Compound  Symmetry  System  experiment  Functional  Result
TaWN2  #156  under biaxial strain of +1% in the (11-20) plane  -  DFT-PBE  unit-cell parameter a 3.076 Å; c-axis lattice parameter 6.263 Å; mass per unit volume 12.86 g/cm^3; ⟨d_NN⟩ 1.988 Å; shortest W–neighbor distance in the first coordination shell 1.974 Å; longest W–neighbour distance in the first coordination sphere 2.116 Å
TaW2  #69  -  -  DFT-PBEsol  unit-cell parameter a 3.181 Å; unit-cell parameter b 4.540 Å; c-axis lattice parameter 13.50 Å; mass per unit volume 18.70 g/cm^3; ⟨d_NN⟩ 2.727 Å; shortest W–neighbor distance in the first coordination shell 2.704 Å
B-Nb2O5  #15  ε_[010] = -0.8%, uniaxial  Nb2O5 (C2/c): a = 12.73 Å (crystal structure determination, on the paper's own axes); unstrained Nb2O5 (B, C2/c): density 5.29 g/cm³ (X-ray)  DFT-PBEsol  unit-cell parameter a 12.81 Å; unit-cell parameter b 4.847 Å; c-axis lattice parameter 5.567 Å; mass per unit volume 5.273 g/cm^3; ⟨d_NN⟩ 1.860 Å; shortest O–neighbor distance in the first coordination shell 1.805 Å
CsFeS2  #71  ε_[010] = +1%, uniaxial  CsFeS2 (Immm): a = 5.42, b = 7.13, c = 11.92 Å (diffraction, on the paper's own axes); unstrained CsFeS2 (Immm): density 3.64 g/cm³ (X-ray density, X-ray diffraction)  DFT-r2SCAN  unit-cell parameter a 5.459 Å; unit-cell parameter b 7.271 Å; c-axis lattice parameter 12.03 Å; mass per unit volume 3.518 g/cm^3; ⟨d_NN⟩ 2.549 Å; shortest S–neighbor distance in the first coordination shell 2.229 Å
Cd5ZnO6  #164  under biaxial strain of +4.5% in the (0001) plane  -  DFT-PBEsol  unit-cell parameter a 3.415 Å; c-axis lattice parameter 15.35 Å; mass per unit volume 7.750 g/cm^3; ⟨d_NN⟩ 2.339 Å; shortest Zn–neighbor distance in the first coordination shell 2.247 Å; longest Zn–neighbour distance in the first coordination sphere 2.247 Å
Sr2HfSnO6  C2/m  at 4 GPa  -  DFT-PBEsol  unit-cell parameter a 9.839 Å; unit-cell parameter b 5.688 Å; c-axis lattice parameter 5.731 Å; mass per unit volume 7.235 g/cm^3; ⟨d_NN⟩ 2.132 Å; shortest O–neighbor distance in the first coordination shell 2.045 Å
Ga3PAsSb  #44  ε_[001] = +2.4%, uniaxial  -  DFT-PBEsol  unit-cell parameter a 4.031 Å; unit-cell parameter b 4.032 Å; c-axis lattice parameter 17.59 Å; mass per unit volume 5.075 g/cm^3; ⟨d_NN⟩ 2.463 Å; shortest Sb–neighbor distance in the first coordination shell 2.599 Å
Cd3Mg3SSe5  #156  -  -  DFT-PBE  unit-cell parameter a 4.290 Å; c-axis lattice parameter 20.84 Å; mass per unit volume 4.183 g/cm^3; ⟨d_NN⟩ 2.593 Å
SnO  #31  ε_[001] = +0.5%, uniaxial  unstrained SnO (P4/nmm): density 6.45 g/cm³ (given as specific gravity)  PBE+D3(BJ)  unit-cell parameter a 3.348 Å; mass per unit volume 6.016 g/cm^3; ⟨d_NN⟩ 2.153 Å; shortest O–neighbor distance in the first coordination shell 2.153 Å; average transverse strain -0.103 %
ordered Hf0.25Ti0.75O2  #8  -  -  DFT-PBEsol  unit-cell parameter a 12.43 Å; unit-cell parameter b 3.798 Å; c-axis lattice parameter 6.633 Å; mass per unit volume 4.994 g/cm^3; ⟨d_NN⟩ 1.877 Å; lattice parameter β (conventional cell) 107.1 °
YF3  Pm-3m  started as Pm-3m  YF3 (orthorhombic YF3 type, Pnma): density 5.069 g/cm³ (X-ray density, X-ray diffraction)  DFT-PBEsol  unit-cell parameter a 4.331 Å; mass per unit volume 2.983 g/cm^3; ⟨d_NN⟩ 2.165 Å; min. NN distance for Y 2.165 Å
PbAl2ZrO6  #155  -  -  DFT-PBE  unit-cell parameter a 5.344 Å; c-axis lattice parameter 13.06 Å; mass per unit volume 6.912 g/cm^3; ⟨d_NN⟩ 1.991 Å
MnP-type NiSi  -  -  a = 5.15, b = 3.35, c = 5.6 Å (powder, X-ray diffraction, on the paper's own axes), density 5.93 g/cm³  DFT-PBE  unit-cell parameter a 5.145 Å; unit-cell parameter b 3.389 Å; c-axis lattice parameter 5.607 Å; mass per unit volume 5.896 g/cm^3; ⟨d_NN⟩ 2.286 Å
TaWS4  #164  under biaxial strain of -2.4% in the (0001) plane  -  PBE+D3(BJ)  unit-cell parameter a 3.150 Å; c-axis lattice parameter 24.23 Å; mass per unit volume 7.863 g/cm^3; ⟨d_NN⟩ 2.420 Å; shortest S–neighbor distance in the first coordination shell 2.406 Å; longest S–neighbour distance in the first coordination sphere 2.435 Å
NaCaCo2F7  #74  -  -  PBE+U  unit-cell parameter a 7.340 Å; unit-cell parameter b 7.522 Å; c-axis lattice parameter 10.45 Å
C40 CrSi2  #180  1.5 GPa  CrSi2 (C40 (CrSi2 type), P6222) at ambient pressure: a = 4.43, c = 6.365 Å; CrSi2 (hexagonal, P6222) at ambient pressure: density 5 g/cm³ (theoretical density)  DFT-r2SCAN  unit-cell parameter a 4.356 Å; c-axis lattice parameter 6.303 Å; mass per unit volume 5.202 g/cm^3; ⟨d_NN⟩ 2.448 Å; shortest Si–neighbor distance in the first coordination shell 2.447 Å; longest Si–neighbour distance in the first coordination sphere 2.519 Å